Computed values

When the nickel tin fluoride NiSnF6 (R-3, rhombohedral) is calculated with PBEsol+U, the volume per atom is 12.6 Å^3/atom. As measured, it has a volume of 13.18 Å³/atom (diffraction).
When the bismuth nitride Bi2N (I4_1/amd, tetragonal) is calculated with HSE06, the volume per atom is 21.1 Å^3/atom.
We ran SOGGA on ZnPbF6 (R-3) (+3% uniaxial strain along [1-100]) and found that its volume per atom is 14.4 Å^3/atom. When unstrained ZnPbF6 (R-3) is measured, the volume is 13.86 Å³/atom (diffraction).
We ran PET-OMAD-S (machine-learned potential) on the yttrium copper antimonide YCu3Sb2 (P-3m1, trigonal) and found that its volume per atom is 18.3 Å^3/atom.
We ran PBEsol on NbSi3C3Sn (Pm, monoclinic) and found that its volume per atom is 13.6 Å^3/atom.
When SrAg5 (F-43m) is calculated with PET-OMat-S (machine-learned potential), the volume per atom is 21.5 Å^3/atom. When SrAg5 (P6/mmm) is measured, the volume is 21.29 Å³/atom (diffraction).
When Si3MoRu2 (P4/mmm, tetragonal) is calculated with MS0, the volume per atom is 12.8 Å^3/atom.
We ran PBEsol on Ir2GaAl (P4/mmm) and found that its volume per atom is 13.6 Å^3/atom.
We ran PET-OMat-S (machine-learned potential) on ordered AlP0.75Sb0.25 (I-42m, tetragonal) and found that its volume per atom is 22.9 Å^3/atom.
When BaSrMgMoO6 (F-43m) (at 15 GPa) is calculated with r2SCAN, the volume per atom is 11.7 Å^3/atom.
When L21 MgNi2Sb is calculated with r2SCAN+SOC, the volume per atom is 14.3 Å^3/atom. Experimentally, MgNi2Sb (Fm-3m) has a volume of 13.84 Å³/atom (diffraction).
When the calcium zinc telluride Ca2ZnTe3 (P-3m1, trigonal) is calculated with PET-MAD-S 1.6 (machine-learned potential), the volume per atom is 29.5 Å^3/atom.
When Sc2Ru3Ni intermetallic (R-3m, rhombohedral) is calculated with PBEsol, the volume per atom is 15.2 Å^3/atom.
When ordered Mg0.75Cd0.25O (Cmmm, orthorhombic) (at 5 GPa) is calculated with PET-OMat-S (machine-learned potential), the volume per atom is 10.4 Å^3/atom.
When Sc2ZnO4 (R3m) is calculated with PET-OMat-S (machine-learned potential), the volume per atom is 12.6 Å^3/atom.
We ran mBEEF on Na2ZnSiS4 (I-4, tetragonal) and found that its volume per atom is 22.4 Å^3/atom.
We ran BEEF-vdW on In2GeO (R-3m, rhombohedral) and found that its volume per atom is 21.0 Å^3/atom.
We ran r2SCAN on ZrNiSi (Imma) and found that its volume per atom is 14.3 Å^3/atom.
When SiGe (P21) (-1% uniaxial strain along [100]) is calculated with GFN1-xTB (tight binding), the volume per atom is 21.2 Å^3/atom.
We ran HSE06 on ilmenite-type magnesium metagermanate (R-3, rhombohedral) (-3% biaxial strain in the (10-10) plane) and found that its volume per atom is 9.3 Å^3/atom. In the lab, unstrained MgGeO3 (R-3) shows a volume of 9.67 Å³/atom (diffraction).
When BaTiF6 (barium hexafluorotitanate) (R-3m, rhombohedral) (+1.2% uniaxial strain along [11-20]) is calculated with PET-OMat-S (machine-learned potential), the volume per atom is 15.1 Å^3/atom.
We ran MACE-MPA-0 (machine-learned potential) on Be3Mn3Se4Te2 (P3m1, trigonal) (remark: not the ground state) and found that its volume per atom is 22.4 Å^3/atom.
When monoclinic NiP2 (C2/c) is calculated with LDA, the volume per atom is 13.9 Å^3/atom. As measured, NiP2 (C2/c) has a volume of 14.50 Å³/atom (diffraction).
We ran PBEsol on the gold copper silicide AuCuSi (F-43m, cubic) and found that its volume per atom is 15.6 Å^3/atom.
We ran SevenNet-l3i5 (machine-learned potential) on the iron aluminum gallium germanide Fe4AlGa3Ge4 (I4mm, tetragonal) and found that its volume per atom is 14.7 Å^3/atom.
We ran rVV10 on PtS2 (P63mc) and found that its volume per atom is 19.8 Å^3/atom. In experiments on PtS2 (P-3m1), the volume is 18.26 Å³/atom (diffraction).
When TaV3 (Fm-3m) is calculated with r2SCAN, the volume per atom is 14.5 Å^3/atom.
When KN3 (potassium azide) (P4/mmm, tetragonal) is calculated with PBEsol, the volume per atom is 17.0 Å^3/atom. When KN3 (I4/mcm) is measured, the volume is 16.62 Å³/atom (diffraction).
We ran SevenNet-0 (machine-learned potential) on NiZnSi (Pmmm) and found that its volume per atom is 14.2 Å^3/atom.
When SnGe3S2Se6 (Pm, monoclinic) is calculated with rVV10, the volume per atom is 23.6 Å^3/atom.
We ran HISS on W3Cr intermetallic (Cmmm, orthorhombic) and found that its volume per atom is 14.7 Å^3/atom.
We ran PET-OMat-S (machine-learned potential) on Ag5Cu3 intermetallic (P4/mmm, tetragonal) (+1.5% uniaxial strain along [110]) and found that its volume per atom is 15.6 Å^3/atom.